DFT results

Ag₃NbTeS₃ (space group R3m) by LDA => volume 26 Å³/atom
TaPO5 (space group P4/nmm), (100) surface, 12.9 Å film by vdW-DF-cx (remark: doubtful: it includes the strain energy of another functional's geometry) => surface energy 1.5 J/m2
ordered Ge₀.₅Si₀.₅C(11-20) surface (space group R3m), 6.4 Å thick by PBE => surface energy 1.8 J/m2
Sn₂PbSi (space group R3m) by PET-OMat-S (machine-learned potential) => volume 34 Å³/atom
Al4Se3S (space group P3m1), Cd substituting for Al (site 2 of 4), 1 in 16 by PBE+D3 (remark: doubtful: the moment doesn't fit the electron count, so bands are partly filled on this k-mesh) => theoretical widest gap near the Fermi level 0.876 eV, theoretical gap between filled and empty levels 0.000 eV
Rh, (111) film, about 11 Å thick, with Co for the outermost Rh by PBEsol => mean distance to the nearest neighbour 2.540 Å, height between the outermost atoms 8.383 Å, distance from a replaced site to the nearest atom of the rest of the film 2.506 Å
ordered GaAs₀.₈Sb₀.₂ (space group Cm) by PET-OMAD-S+D3(BJ) (machine-learned potential) => volume 23 Å³/atom
gallium(III) antimonide(110) surface (space group P4/mmm), 11.6 Å thick by PBEsol+D3(BJ) => work function 4.4 eV; vs experiment: GaSb (F-43m): work function = 4.76 eV (single crystal, (110) face, p-type)
CoAl2O4 (space group Fd-3m) by PBE => largest spin moment on one atom 2.575 μB; vs experiment: ordered moment = 2.4 μB (spinel, powder, for Co, 1.6 K, zero-field 59Co NMR with measured hyperfine coupling)
Ti₂Ni₂In(100) surface (space group P4₂/mnm), 13.7 Å thick by PBEsol => density of states within about 0.2 eV of the Fermi level 0.922 states/eV per atom
TiMo (space group Cmmm) by PBE => lattice constant a 3.174 Å, lattice constant b 4.668 Å, lattice constant c 4.303 Å, density 7.490 g/cm³, mean distance to the nearest neighbour 2.674 Å, shortest distance between two atoms 2.674 Å
CsTlClI(110) surface (space group P4mm), 10.2 Å thick by r2SCAN => theoretical smallest direct gap 3.183 eV
Cd₃Zn₃S₄Se₂ (space group P3m1), neutral Zn vacancy (next to 1 S and 3 Se), 36 atoms per supercell, pure elements as reference by MACE-MPA-0 (machine-learned potential) => defect formation energy 3.0 eV
ordered W₀.₅Mo₀.₅O₃ (space group P4cc), vanadium replacing W, 1-in-4 replacement by optB88-vdW (remark: doubtful: the moment doesn't fit the electron count, so bands are partly filled on this k-mesh) => net spin moment of the cell 0.653 μB, largest spin moment on one atom 0.106 μB
orthorhombic platinum monosilicide(010) surface (space group Pnma), 5.4 Å thick by optB88-vdW => work function 5.0 eV; vs experiment: PtSi (Pnma): work function = 4.97 eV
Fe₂Co₂PdPtMnNi (space group R3m) by MACE-MPA-0 (machine-learned potential) => energy of formation 0.0 eV/atom
Al2PAs (space group R3m), Ge substituting for P (site 1 of 2), 1 in 8 by PBE (remark: doubtful: the moment doesn't fit the electron count, so bands are partly filled on this k-mesh) => theoretical widest gap near the Fermi level 0.986 eV, theoretical gap between filled and empty levels 0.000 eV
Hf3Zr3SiC2N3 (space group Cm), (010) surface, 15.0 Å film by r2SCAN (remark: doubtful: it includes the strain energy of another functional's geometry) => surface energy 3.1 J/m2
LaPdGa₃ (space group I-4m2) by LDA => energy of formation -0.7 eV/atom
Hf₃SiO₈(100) surface (space group Cmmm), 9.9 Å thick by PBE0@PBE => ionization energy 8.1 eV
Li4Zn4As3P (space group P-43m), Si substituting for P, 1 in 4 by PBE => lattice constant a 5.923 Å, mean distance from the doped site to its 8 nearest neighbours 2.520 Å, change in volume per atom 0.329 %
magnesium metagermanate (space group C2/m) by PBEsol => elastic Debye temperature 598.9 K
chromic anhydride (space group Ama2), neutral O vacancy (site 3 of 3), 32-atom host supercell by rVV10 => net spin moment of the cell 2 μB, largest spin moment on one atom 0.476 μB
HfSn₃Se₃S₅ (space group Cm) by PBE+D3(BJ) => hole mass (harmonic mean over directions) 0.438 m_e, energy of mixing from Sn4Se3S5 and Hf4Se3S5 in the Cm structure 35.40 meV/atom